Computed values

ScHfTi2N4 (space group R-3m) | r2SCAN | shear modulus: 183 GPa | Young's modulus: 447 GPa
YScS3 (space group Pnma), (121) slab | r2SCAN+rVV10 | surface energy: 0.90 J/m²
potassium metavanadate (space group P4mm) | HSE06 | theoretical least direct gap: 2.20 eV; vs experiment: KVO3 (Pbcm): band gap 3.1 eV (powder, 295 K, diffuse reflectance)
Pt4Ge (space group P3m1) | r2SCAN+rVV10 | formation energy: -0.04 eV per atom
TiWRe2 (space group Fm-3m), (331) slab | PBEsol | work function: 4.46 eV
MoB6O12 (space group R-3) | r2SCAN+rVV10 | shear modulus: 27 GPa | Young's modulus: 56 GPa
Hf2Ni2InSb (space group I-42d), neutral Ni vacancy, Ni-rich | r2SCAN | formation energy: 2.24 eV
AcTh2P3 (space group Immm) | r2SCAN | density: 8.04 g/cm³ | energy above competing phases: 30 meV/atom | cohesive energy: 5.98 eV/atom | states at Fermi level: 0.45 per eV per atom
Cu16Zn7InSn8PTe7Se24 (space group Cm) | HSEsol | theoretical band gap: 0.57 eV
TaAs2 (space group C2/m) | r2SCAN | magnetic moment: 0.00 μB per atom
Sc2Mg2Pt3 (space group I4/mmm), (001) slab | r2SCAN | work function: 2.98 eV
Si15C17 (space group P-42m), (100) slab | r2SCAN (remark: may be polar) | surface energy: 3.54 J/m²